First-principles data

LAK run on In6P5As in No. 25, neutral V(P) defect (site 3 of 3), 24-atom supercell finished: theoretical widest band gap in the vicinity of the Fermi level = 0.498 eV, theoretical ε(lowest unoccupied) − ε(highest occupied) = 0.000 eV
DFT (r2SCAN) run on In2Ga2S5Se in No. 5 finished: theoretical widest band gap in the vicinity of the Fermi level = 0.543 eV, theoretical ε(lowest unoccupied) − ε(highest occupied) = 0.543 eV
hybrid DFT (HSE06) run on Ti3Si5C8 in No. 6, N(C) defect (site 3 of 8), substitution level 1/16 finished: theoretical widest band gap in the vicinity of the Fermi level = 1.509 eV, theoretical ε(lowest unoccupied) − ε(highest occupied) = 0.239 eV, total spin moment per cell = 1 Bohr magnetons, largest on-site spin moment = 0.135 Bohr magnetons
r2SCAN+D3(BJ) run on Hf3ZrS2Se6 in No. 8 finished: theoretical widest band gap in the vicinity of the Fermi level = 0.805 eV, theoretical ε(lowest unoccupied) − ε(highest occupied) = 0.805 eV
hybrid DFT (HSE06) run on InGa5P3As3 in No. 25, Si(As) defect (site 1 of 2), substitution level 1/6 finished: theoretical widest band gap in the vicinity of the Fermi level = 1.181 eV, theoretical ε(lowest unoccupied) − ε(highest occupied) = 0.000 eV
r2SCANh run on chalcostibite CuSbS2 finished: theoretical widest band gap in the vicinity of the Fermi level = 1.519 eV, theoretical ε(lowest unoccupied) − ε(highest occupied) = 1.519 eV [lab value: band gap = 1.5 eV (direct, p-type)]
hybrid DFT (HSE06) run on Cs4Cl3Br in No. 139, neutral V(Cs) defect (next to 2 Br and 4 Cl), 32-atom supercell finished: theoretical widest band gap in the vicinity of the Fermi level = 5.825 eV, theoretical ε(lowest unoccupied) − ε(highest occupied) = 0.000 eV, total spin moment per cell = 1 Bohr magnetons, largest on-site spin moment = 0.222 Bohr magnetons
DFT (LDA) run on BeCd3S2Te2 in R3m, neutral H interstitial, 32-atom cell finished: theoretical widest band gap in the vicinity of the Fermi level = 0.368 eV, theoretical ε(lowest unoccupied) − ε(highest occupied) = 0.000 eV
DFT-PBEsol run on Cd5S3Se2 in Imm2, neutral Se vacancy, 30-atom cell finished: theoretical widest band gap in the vicinity of the Fermi level = 1.417 eV, theoretical ε(lowest unoccupied) − ε(highest occupied) = 1.417 eV
DFT (r2SCAN) run on TiGe3O8 in No. 10, neutral O(i) defect, 48-atom supercell finished: theoretical widest band gap in the vicinity of the Fermi level = 1.941 eV, theoretical ε(lowest unoccupied) − ε(highest occupied) = 1.941 eV
hybrid DFT (HSE06) run on ZnAl2O4 spinel, H(O) defect, substitution level 1/16 finished: theoretical widest band gap in the vicinity of the Fermi level = 5.967 eV, theoretical ε(lowest unoccupied) − ε(highest occupied) = 0.000 eV
hybrid DFT (HSE06) run on hexagonal diamond Si in No. 194, Pt(Si) defect, substitution level 1/48 (remark: doubtful: the step to a band edge, which was taken from another method's bands, may not hold here) finished: theoretical widest band gap in the vicinity of the Fermi level = 0.653 eV, theoretical ε(lowest unoccupied) − ε(highest occupied) = 0.653 eV [lab value: undoped Si (4H, P63/mmc): optical gap = 1.2 eV (single crystal)]
hybrid DFT (HSE06) run on antifluorite Mg2Ge in No. 225, Te(Mg) defect, substitution level 1/32 finished: theoretical widest band gap in the vicinity of the Fermi level = 0.534 eV, theoretical ε(lowest unoccupied) − ε(highest occupied) = 0.534 eV [lab value: undoped Mg2Ge (Fm-3m): band gap = 0.54 eV (polycrystal)]
sX-LDA run on In2Ga2Al3Sb7 in No. 44, B(Al) defect (site 1 of 2), substitution level 1/6 finished: theoretical widest band gap in the vicinity of the Fermi level = 0.502 eV, theoretical ε(lowest unoccupied) − ε(highest occupied) = 0.502 eV
r2SCANh run on Na2InBiI6 in No. 146, As(Bi) defect, substitution level 1/4 finished: theoretical widest band gap in the vicinity of the Fermi level = 1.875 eV, theoretical ε(lowest unoccupied) − ε(highest occupied) = 1.875 eV
hybrid DFT (HSE06) run on Cd4Sn5GeO16 in No. 2 finished: theoretical widest band gap in the vicinity of the Fermi level = 2.638 eV, theoretical ε(lowest unoccupied) − ε(highest occupied) = 2.638 eV